Calculated properties

compound & symmetry & observed & functional & atomic volume [Å^3/atom] \\
\hline
ZrN (zirconium nitride) & P63/mmc & ZrN (Fm-3m): volume 11.99 Å³/atom (diffraction) & DFT-PBE & 12.1 \\